Calculated properties

MgLaCu$_{2}$Ge$_{2}$ (space group P$\bar{3}$m1) was studied in BLYP, where its formation energy equals -0.46 eV/atom.
Li$_{2}$SrPbAs$_{2}$ (space group P$\bar{3}$m1) was studied in SevenNet-l3i5 (machine-learned potential), where its elastic constant C44 equals 24.29 GPa, its Poisson's ratio (Hill average) equals 0.272, its longitudinal speed of sound in a polycrystal equals 3.586 km/s, its transverse speed of sound in a polycrystal equals 2.009 km/s and its elastic Debye temperature equals 234.3 K.
Lu2AgSn (space group Fm-3m) (on the lattice of Y2AgSn) was studied in r²SCAN, where its density of states within about 0.2 eV of the Fermi level equals 0.867 states/eV per atom, its mean Fermi velocity equals 3.866 10⁵ m/s, its Drude plasma energy (mean over directions) equals 4.156 eV and its resistivity times mean free path, ρλ (mean over directions) equals 13.48 10⁻¹⁶ Ω m².
Within GGA-PBEsol, HfNb$_{2}$Ru$_{3}$N$_{6}$ (space group P312) is found to have a density of states within about 0.4 eV of the Fermi level of 0.501 states/eV per atom, a shear modulus (Hill average) of 152.8 GPa, a Young's modulus (Hill average) of 395.8 GPa, an elastic constant C11 of 467.9 GPa, an elastic constant C12 of 206.8 GPa and an elastic constant C13 of 229.5 GPa.
When HgSe (F-43m) is measured, the volume is 28.15 Å³/atom (diffraction). HgSe (space group Pnma) was studied in rVV10, where its volume equals 28.9 Å³/atom.
TiNiCo$_{4}$ (space group F$\bar{4}$3m) was studied in MACE-MPA-0 (machine-learned potential) (remark: without LO-TO splitting), where its highest zone-center phonon equals 362 cm-1.
ZrPb2S5Se (space group P3m1) was studied in PET-OMat-S+D3(BJ) (machine-learned potential), where its lowest optical phonon at the zone centre (negative if imaginary) equals 17.77 cm⁻¹.
Within LDA+SOC, HfInS (space group P4/nmm) is found to have a density of states within about 0.2 eV of the Fermi level of 0.397 states/eV per atom.
Within GGA-PBEsol, ScZrGa (space group I4mm) is found to have a bulk modulus of 93 GPa.
Nb$_{6}$VZn (space group I4/mmm) was studied in HSE, where its lowest optical phonon at the zone centre (negative if imaginary) equals 82.82 cm⁻¹.
Within HISS, TiRh$_{2}$Al$_{3}$ (space group P4/mmm) (+0.75% biaxial strain in the (001) plane) is found to have a volume of 14.1 Å³/atom.
MgBeGe$_{2}$P$_{4}$ (space group I$\bar{4}$) (-2.4% biaxial strain in the (001) plane) was studied in LDA, where its theoretical band gap equals 0.90 eV.